CBrN (I4mm, No. 107); HSE06+D3; calculated smallest direct gap 6.684 eV
W2Mo4AlGa (P1); r2SCAN+SOC; density of states within about 0.4 eV of the Fermi level 0.418 states/eV per atom
Cd7ZnSeTe7 (R3m); Stillinger-Weber (force field); bulk modulus 45 GPa
cubic triuranium silicide; HSE (remark: doubtful: it includes the strain energy of another functional's geometry); energy relative to the Fmmm structure 40.39 meV/atom
BaSrFeSbO6 (F-43m); SevenNet-0 (machine-learned potential) (remark: without LO-TO splitting); highest zone-center phonon 720 cm⁻¹
Sr2AgO2I (R-3m); WC; formation energy -1.94 eV per atom
Ba2CdReO6 (Fm-3m, No. 225); GGA-PBEsol; lattice constant a 8.290 Å; density 7.802 g/cm³; mean distance to the nearest neighbour 2.148 Å; vs experiment: a = 8.325 Å (300 K, powder X-ray diffraction)
Ta3Si5Ge (C2, No. 5); LDA; formation energy -0.51 eV per atom
FeCuC5N6O (I4mm), +0.8% biaxial strain in the (110) plane; GGA-PBEsol; magnetic moment 0.07 μB per atom
TiRuRhAl (F-43m, No. 216), ε_biax = +2.4% in the (110) plane, all other strains zero; HSE (remark: doubtful); calculated smallest direct gap 0.343 eV
MgZr2Mo (P4/mmm, No. 123); r²SCAN; formation energy -0.02 eV per atom
IrTl2BiO8 (Cmmm); r²SCAN; magnetic moment 0.16 μB per atom